Computed values

D022 WNi3 was studied in PBEsol, where its density of states within about 0.2 eV of the Fermi energy equals 0.676 states/eV per atom, its average band velocity magnitude at EF equals 3.131 10⁵ m/s, its shear modulus (VRH average) equals 112.6 GPa, its Hill Young's modulus EH equals 297.5 GPa, its elastic stiffness coefficient c11 equals 368.1 GPa and its elastic stiffness coefficient c12 equals 251.8 GPa.
Within SCAN, a neutral As vacancy defect (Vac_As) in hexagonal LiBeAs (lithium beryllium arsenide) (P63mc) (relative to the pure elements, supercell of 72 atoms) (remark: doubtful: it includes the strain energy of another functional's geometry) is found to have a formation energy of 4.30 eV.
The (100) surface of orthorhombic MgCd2S2Se (Imm2) (8.3-Å-thick slab) was studied in HISS, where its calculated band gap equals 3.40 eV.
Within HSE06, the (100) surface of tetragonal Hf2TiGa2 intermetallic (P4/mbm) (10.4-Å-thick slab) (remark: doubtful: it includes the strain energy of another functional's geometry) is found to have a γ_surf of 2.28 J/m².
The (101) surface of tetragonal LaNbO4 (lanthanum niobate) (I41/a) (9.7-Å-thick slab) was studied in HSE06, where its calculated band gap equals 5.39 eV. In experiments on LaNbO4 (C2/c), the optical gap is 4.35 eV (from a fit that allows for excitons, at an unstated temperature, by diffuse reflectance, on a powder).
A neutral P vacancy defect (Vac_P) (site 1 of 5) in rhombohedral InGa6P5As2 (R3m) (relative to the pure elements, supercell of 42 atoms) was studied in r²SCAN+D3(BJ), where its formation energy equals 3.97 eV.
Within PBEsol, Cd-site In (In_Cd) (site 4 of 4) in monoclinic ordered Cd0.5Zn0.5O (Cm) (sublattice concentration 1/8) is found to have a lattice parameter a of 22.83 Å, a cell length b of 3.387 Å, a c-axis lattice parameter of 5.931 Å, a mean dopant-site bond length (CN = 4) of 2.088 Å and a volume change per atom of 0.431 %.
Within PBEsol, a neutral As-on-Sb antisite in Hf4Sb2AsP (P-3m1) (32-atom cell, from the pure elements) is found to have a formation energy of -0.66 eV.
A neutral Zn vacancy defect (Vac_Zn) (site 1 of 7) in orthorhombic Au3Zn13 intermetallic (Amm2) (32-atom host supercell) was studied in PBEsol, where its density of states within about 0.4 eV of the Fermi energy equals 0.287 states/eV per atom.
Within HISS, In-site Li (Li_In) in A15 Nb3In (sublattice concentration 1/8) is found to have a density of states within about 0.4 eV of the Fermi energy of 0.940 states/eV per atom.
Within r2SCAN, S-site Sb (Sb_S) (site 2 of 3) in enargite-type copper thiophosphate (x_Sb = 3.12%) is found to have a calculated maximum bandgap in the neighbourhood of the Fermi energy of 0.604 eV and a calculated energy gap between occupied and unoccupied states of 0.212 eV.
Sb substituting for Bi in CoBiAsO5 (P-1) (1 in 4) was studied in HSE06, where its substitution energy E_sub equals -0.09 eV.
The (11-20) surface of hexagonal LaTaSi3 (lanthanum tantalum silicide) (P63/mmc) (9.3-Å-thick slab) was studied in r2SCAN, where its average distance from each atom to its closest neighbor equals 2.545 Å, its slab thickness between the outermost nuclei equals 8.556 Å and its shortest interatomic contact equals 2.346 Å.
W-site Sb (Sb_W) (next to 4 S and 2 Se) in a sheet of WSSe (x_Sb = 25%) was studied in LDA, where its calculated maximum bandgap in the neighbourhood of the Fermi energy equals 0.323 eV and its calculated energy gap between occupied and unoccupied states equals 0.000 eV.
A neutral Sr vacancy in SrCrNiP2 (I-4m2) (25-atom cell) was studied in PBEsol, where its average outward breathing displacement of the defect's nearest neighbours equals -0.021 Å and its largest displacement magnitude among host-lattice atoms equals 0.131 Å.
Within PBEsol, the (010) surface of monoclinic MgZn2O3 (magnesium zinc oxide) (Cc) (9.6-Å-thick slab) is found to have a VBM depth below vacuum of 5.63 eV.